Formula, Space group, Case, Method, Remark, Result, measured
MoTaW2, P4/mmm, -, DFT-LDA, -, calculated band gap 0.0 eV, -
GeSb2S2Te2, -, "sheet, -1.6% biaxial strain in its plane", r²SCAN, -, electron effective mass 0.33 electron masses, -
B1 table salt, -, at the lattice parameters of AgCl, PBE+SOC, -, calculated smallest direct gap 5.155 eV, "unstrained NaCl (NaCl structure, Fm-3m): band gap 8.5 eV (approximate value)"
SrZnO2, Pnma, -, PBE0@PBE, -, calculated band gap 4.6 eV, "SrZnO2 (Pnma): band gap 3.95 eV (nanostructure, optical absorption edge)"
B2 CoFe, Pm-3m, 3 GPa, GGA-PBEsol, -, density of states within about 0.2 eV of the Fermi level 0.731 states/eV per atom; mean Fermi velocity 3.829 10⁵ m/s; spin polarisation near the Fermi level -57.57 %; largest spin moment on one atom 2.725 μB, "CoFe (Pm-3m) at ambient pressure: ordered moment 2.8 μB (for Fe, ordered alloy, approximate, neutron diffraction and magnetization)"
Ti3Ni3Ga2B, Amm2, -, GGA-PBEsol, -, lattice constant a 2.992 Å; lattice constant b 11.47 Å; lattice constant c 6.621 Å; density 6.867 g/cm³; mean distance to the nearest neighbour 2.317 Å, -
ordered GeSe0.5S0.5, P4/mmm, -, GGA-PBEsol, without LO-TO splitting, highest zone-center phonon 129 cm⁻¹, -
CuVOSe, Pmm2, -, PET-OMat-S (machine-learned potential), doubtful: it relaxed to a cell whose proportions differ from the given one's by over 8%, lowest optical phonon at the zone centre (negative if imaginary) 74.71 cm⁻¹, -
WMo2S4Se2, Cm, under uniaxial strain of -0.75% in the [010] direction, GFN1-xTB (tight binding), -, electron effective mass 1.00 electron masses, -
C54 titanium disilicide, -, under uniaxial strain of -2.4% in the [100] direction, DFT-LDA, -, volume 13 Å³ per atom, unstrained TiSi2 (Fddd): volume 14.14 Å³/atom (diffraction)
Cs3CoBr5, I4/mcm, biaxially strained by -2% in the (001) plane, DFT-LDA, -, "largest spin moment on one atom 2.395 μB; energy relative to the unstrained cell 1.919 meV/atom; mean in-plane stress, positive in tension -0.459 GPa", -
SnSe2, P63mc, on the lattice of SnS2, r2SCAN+D3(BJ), -, mean distance to the nearest neighbour 2.656 Å; mean distance from the Se site to its 3 nearest neighbours 2.657 Å, -